DFT results

tetragonal CaGdPt2 (space group P4/mmm, tetragonal); r2SCAN meta-GGA; bulk modulus B_0: 86 GPa
monoclinic KAgMgSnO4 (space group P21/c, monoclinic); HSEsol; computed E_g: 2.84 eV
triclinic Mn15Si8O32 (space group P1, triclinic); r2SCAN+U (remark: the magnetic order is undecided); maximum local magnetic moment: 4.26 Bohr magnetons; saturation magnetization: 0.42 T; lowest energy among non-FM spin configurations, referenced to FM: -12 meV per magnetic atom
MnSn2 (space group I4/mcm), (110) surface, slab: large; RPBE; RPBE ΔE_ads(*H): -0.20 eV; RPBE ΔE_ads(*Cl): -0.89 eV; hydrogen adsorption energy minus chlorine adsorption energy calculated with the RPBE functional: 0.69 eV
monoclinic Li4CdGe2TeS6 (space group Cc, monoclinic); r2SCAN+rVV10; volume: 21.9 A^3/atom
Na3CuNb4O12 (space group P-1); HSE06 hybrid DFT; computed E_g: 2.92 eV
monoclinic Y2Bi2O (space group C2/m, monoclinic); r2SCAN+rVV10; E_form: -1.86 eV atom⁻¹
triclinic NH4CuAl2(NH3)F8 (space group P1, triclinic); r2SCAN meta-GGA; bulk modulus B_0: 40 GPa
tetragonal Zn4OTe2S (space group I-4, tetragonal); HSE06+D3; volume: 20.4 A^3/atom
monoclinic HfSi2O6 (space group C2/c, monoclinic); r2SCAN meta-GGA; E_form: -3.26 eV atom⁻¹
trigonal TmAl2Ge2 (space group P-3m1, trigonal); r2SCAN meta-GGA; E_form: -0.45 eV atom⁻¹
thiogallate-type CdAl2Se4 (101) surface; r2SCAN+rVV10 (remark: may be polar); surface energy: 0.63 J/m^2
Sr2LaAlO5 (space group C2); an estimate of Ce³⁺'s light (r2SCAN+U ΔSCF and a learned potential's force constants); estimated ΔE_Stokes(Ce³⁺): 0.36 eV; estimated FWHM of each of the two Ce³⁺ emission bands at room temperature: 246 meV
hexagonal InGaTeSe (space group P-6m2, hexagonal); r2SCAN+rVV10; crystallographic density D_x: 5.41 g/cm^3; E_compound − E_competing phases: 25 meV atom⁻¹; cohesive energy per atom: 3.25 eV atom⁻¹
tetragonal Er3WN3 (space group P4/nmm, tetragonal); r2SCAN meta-GGA; E_form: -1.71 eV atom⁻¹
In3AlP4 (space group P-43m); r2SCAN meta-GGA; elastic shear modulus: 38 GPa; elastic modulus: 97 GPa
HfTa2C3 (space group P63mc); r2SCAN meta-GGA; crystallographic density D_x: 13.87 g/cm^3; E_compound − E_competing phases: 6 meV atom⁻¹; cohesive energy per atom: 8.37 eV atom⁻¹; D(E_F): 0.09 per eV per atom
Zr3W2Si3C (space group P63/mcm); r2SCAN meta-GGA; bulk modulus B_0: 205 GPa
orthorhombic BaZn2O3 (space group Immm, orthorhombic); r2SCAN meta-GGA; E_form: -2.03 eV atom⁻¹
cubic CsCuTeS3 (space group P213, cubic); r2SCAN+rVV10; bulk modulus B_0: 6 GPa
monoclinic AuAsTeO6 (space group C2, monoclinic); r2SCAN meta-GGA; computed E_g: 1.18 eV
SnSiF6 (space group C2/c); r2SCAN+rVV10; volume: 12.2 A^3/atom
rhombohedral RbSc7Ta2B16O2 (space group R-3m, rhombohedral); r2SCAN+rVV10; magnetic moment: 0.00 μB per atom
triclinic Hf2ON2 (-311) surface (space group P1, triclinic); r2SCAN+rVV10; surface energy: 1.76 J/m^2
triclinic KCrO3F (space group P1, triclinic); r2SCAN meta-GGA; magnetic moment: 0.00 μB per atom
orthorhombic RhSi (011) surface (space group Pnma, orthorhombic); r2SCAN meta-GGA; work function φ: 4.74 eV
ilmenite-type ZnTiO3 (space group R-3); r2SCAN+U; elastic shear modulus: 62 GPa; elastic modulus: 168 GPa
hexagonal TbNi4B (space group P6/mmm, hexagonal); r2SCAN meta-GGA; crystallographic density D_x: 9.22 g/cm^3; E_compound − E_competing phases: -23 meV atom⁻¹; D(E_F): 0.37 per eV per atom
PtSb2 (space group Pnnm); r2SCAN+rVV10; crystallographic density D_x: 10.31 g/cm^3; cohesive energy per atom: 4.42 eV atom⁻¹; D(E_F): 0.168 per eV per atom; vs measured: PtSb2 (Pa-3): density 10.964 g/cm³ (300 K)
KNa2As (space group Pmmn); HSEsol; computed minimum vertical gap between the valence and conduction bands: 0.63 eV; computed E_gap with SO coupling: 0.60 eV; crystallographic density D_x: 2.28 g/cm^3; E_compound − E_competing phases: 23 meV atom⁻¹
monoclinic Mg2As2O7 (space group P21/c, monoclinic); r2SCAN meta-GGA; volume: 11.3 A^3/atom; vs measured: Mg2As2O7 (C2/m): volume 11.77 Å³/atom (diffraction)
triclinic Zn2Hf5O12 (space group P-1, triclinic); PBE0; volume: 11.6 A^3/atom